First-principles data

formula & symmetry & system & measured & theory & remark & V/N [Å^3/atom] \\
\hline
SiTe & Cmc2$_1$, No. 36 & started as Cmc21 & - & r2SCAN+rVV10 & - & 29 \\
SrPtBr6 & R-3m & - & - & HSE06+D3 & - & 35 \\
C$_{46}$H$_{44}$N$_6$S$_2$ & P$\bar{1}$, No. 2 & - & - & rVV10 & - & 10 \\
Li$_3$AuCl$_4$ & R3m, No. 160 & - & - & PET-MAD-S 1.6+D3(BJ) (machine-learned potential) & - & 21 \\
δ-Al$_3$Ni$_2$ & - & - & - & DFT-PBEsol & - & 13 \\
ZrTaRu$_2$ & P4/mmm, No. 123 & -1.2% uniaxial strain along [100] & - & PET-OMat-S (machine-learned potential) & - & 17 \\
SrNiS$_2$O & Cmcm, No. 63 & - & - & DFT-PBEsol & - & 17 \\
ZnAl$_3$AsTe$_4$ & P1, No. 1 & - & - & PET-OMAD-S (machine-learned potential) & - & 28 \\
CS2 & Cmce & - & - & r2SCAN+D3(BJ) & - & 26 \\
ZnSnSb2 & I-42d & - & - & DFT-HSE06 & - & 32 \\
Sc$_3$TiC$_2$ & P6$_3$/mmc, No. 194 & at 6 GPa & - & DFT-PBEsol & - & 15 \\
SrZn2Sb2 & P-3m1 & +2.4% uniaxial strain along [1-100] & unstrained SrZn2Sb2 (P-3m1): volume = 27.06 Å³/atom (diffraction) & PET-MAD-S 1.6 (machine-learned potential) & - & 27 \\
MgHg$_4$SeTe$_4$ & Imm2, No. 44 & - & - & DFT-PBEsol & - & 33 \\
Mg4PdCu3 & P4/mmm & - & - & DFT-HSE06 & - & 16 \\
Pb$_2$Zn$_3$S$_2$Se$_3$ & Imm2, No. 44 & - & - & DFT-PBEsol & - & 26 \\
Pt$_3$O$_8$ & R$\bar{3}$, No. 148 & -1% biaxial strain in the (0001) plane & - & DFT (LDA) & - & 10 \\
Ta$_4$Co$_3$Ir$_3$Al$_6$ & C2, No. 5 & - & - & PET-OMat-S (machine-learned potential) & - & 15 \\
NbRh & P2/m, No. 10 & - & NbRh (P4/mmm): volume = 15.38 Å³/atom (diffraction) & DFT-PBEsol & - & 15 \\
Cd$_5$HgS$_3$TeSe$_2$ & Cm, No. 8 & -2.4% biaxial strain in the (001) plane & - & DFT-r2SCAN & - & 28 \\
KCO2H & Cmcm & -1% biaxial strain in the (100) plane & - & DFT-r2SCAN & - & 13 \\
Na$_2$Ga$_2$GeSn & P$\bar{6}$m2, No. 187 & - & - & PBEsol+SOC & - & 21 \\
HgCdTe$_2$ & P$\bar{4}$m2, No. 115 & - & - & DFT-r2SCAN & - & 35 \\
YIrAgAl5 & C2/m & +2% uniaxial strain along [010] & - & DFT-r2SCAN & - & 18 \\
Ti$_4$AlSiC$_2$ & P$\bar{6}$m2, No. 187 & - & - & DFT-r2SCAN & - & 13 \\
Sr$_2$Rh$_4$NiSb$_3$ & P$\bar{4}$m2, No. 115 & - & - & MACE-MPA-0 (machine-learned potential) & - & 21 \\
Ba2MnVO6 & Fm-3m & at 10 GPa & - & DFT-r2SCAN & doubtful & 11 \\
Ga$_7$N$_2$P$_5$ & I$\bar{4}$m2, No. 119 & - & - & DFT-r2SCAN & - & 17 \\
Ge$_2$Sb$_2$Se$_5$ & Cm, No. 8 & +1.5% uniaxial strain along [100] & - & DFT-r2SCAN & doubtful: the cells may differ in a second way, such as a distortion that only some of them made, so their differences needn't come from the stated change & 27 \\
MgZnPt$_6$ & Fm$\bar{3}$m, No. 225 & -2.4% biaxial strain in the (111) plane & - & BEEF-vdW & - & 15 \\
Zr$_2$CrMnCo$_2$ & Cmcm, No. 63 & - & - & DFT-HSE06 & doubtful: it relaxed to a cell whose proportions differ from the given one's by over 8% & 17 \\
CdHgZn$_6$Te$_8$ & Cm, No. 8 & +3% uniaxial strain along [010] & - & PET-OMAD-S (machine-learned potential) & - & 30 \\
RbNa$_2$VO$_4$ & I$\bar{4}$2m, No. 121 & - & - & PET-MAD-S 1.6 (machine-learned potential) & - & 16 \\